| Crystal | Symmetry | Case | observed | Functional | Remark | Result |
|---|---|---|---|---|---|---|
| Hf2Zr3Ti3Si8 | Pmm2 | - | - | PBEsol+SOC | - | density of electronic states g(E) within roughly 0.4 eV on either side of the Fermi level 0.534 states/eV per atom |
| NbAlMo | P3m1, #156 | - | - | PBEsol | - | crystal density 7.449 g cm⁻³; average distance from each atom to its closest neighbor 2.712 angstrom; unit-cell parameter a 4.505 angstrom; lattice parameter c 2.738 angstrom; ⟨d_NN⟩ (Al site, 8-fold coordination) 2.777 angstrom |
| YPdC₂ | Amm2, #38 | - | - | PBE | - | cell volume per atom 14 Å3/atom |
| PbFe2TiO6 | R3 | +1% biaxial strain in the (0001) plane, other dimensions held | - | PBEsol | - | magnetic moment per atom 0.0 μ_B/atom |
| HfZr₂TiN₄ | C2, #5 | - | - | PBE | - | calculated band gap 0.0 eV |
| Zr₄CP₄ | I4/mmm, #139 | ε_biax = -0.75% in the (001) plane | - | SevenNet-0 (machine-learned potential) | - | cell volume per atom 25 Å3/atom |
| LuCuNCl | P3m1, #156 | - | - | PBEsol | - | crystal density 7.213 g cm⁻³; average distance from each atom to its closest neighbor 2.094 angstrom; unit-cell parameter a 3.559 angstrom; lattice parameter c 6.042 angstrom; ⟨d_NN⟩ (Cl site, 3-fold coordination) 2.555 angstrom |
| InGa₃Al₂Sb₆ | Cm, #8 | - | - | r2SCAN | - | ⟨d_NN⟩ (Sb site, 4-fold coordination) 2.695 angstrom |
| PbAl2SnO6 | P-3m1 | - | - | PBE | - | crystal density 6.307 g cm⁻³; average distance from each atom to its closest neighbor 1.950 angstrom; unit-cell parameter a 3.478 angstrom; lattice parameter c 11.96 angstrom; ⟨d_NN⟩ (Sn site, 8-fold coordination) 2.224 angstrom |
| Pb₂HfTiO₆ | Amm2, #38 | - | - | B3LYP | - | calculated band gap 3.9 eV |
| wurtzite InN | P63mc | - | volume = 15.39 Å³/atom (diffraction) | LAK | - | cell volume per atom 16 Å3/atom |
| HfO2 | I4/m | - | HfO2 (phase not stated): band gap = 5.65 eV (indirect) | r2SCAN | - | calculated band gap 4.5 eV |
| Fe₃Pt₆Ni₂Ag | C2/m, #12 | ε_biax = -2.4% in the (010) plane | - | SevenNet-0 (machine-learned potential) | - | E_strained − E_unstrained 12.64 meV atom⁻¹; half-trace of the in-plane stress tensor (compression negative) -5.615 GPa |
| Pt | Fm-3m | - | C44 = 76.5 GPa (fcc) | PBE | - | elastic modulus C44 63.77 GPa |
| InAlP₂ | P4̄m2, #115 | ε_biax = +0.5% in the (001) plane | - | PBE | - | perpendicular strain ε_⊥ along the (001) normal -0.521 % |
| Hf2Mo3N5 | I4/mmm | - | - | LDA | - | cell volume per atom 10 Å3/atom |
| Fe3CoB4 | Pm | -1% uniaxial strain along [001] | - | PBE | - | cell volume per atom 8 Å3/atom |
| PbTiS₃ | Amm2, #38 | - | - | PBE | - | harmonic average of the effective mass of holes over crystal directions 0.730 m0 |
| Fe₄Co₃Pt | P4/mmm, #123 | - | - | EAM (force field) | doubtful: it relaxed to a cell whose proportions differ from the given one's by over 8% | elastic modulus C44 127.9 GPa |
| cubic double perovskite Sr₂CdWO₆ | - | - | - | PET-OMat-S (machine-learned potential) | - | cell volume per atom 15 Å3/atom |
| H₄NF-I | - | [11̄00]–[0001] shear strain: +4.5% | - | PBEsol | - | calculated band gap 6.2 eV |
| L12 Pt₃Ga | - | - | - | RPBE | - | density of electronic states g(E) within roughly 0.2 eV on either side of the Fermi level 0.662 states/eV per atom |
| Mn₂AuAl | Pmmm, #47 | ε_biax = +0.75% in the (001) plane | - | PBE | - | density of electronic states g(E) within roughly 0.2 eV on either side of the Fermi level 0.721 states/eV per atom; average Fermi velocity 3.292 10⁵ m/s; electron spin polarization in an energy window around E_F -48.71 %; largest atomic spin magnetic moment 3.336 μ_B |
| In₈N₅P₃ | P3m1, #156 | - | - | PET-OMat-S (machine-learned potential) | - | K_0 84 GPa |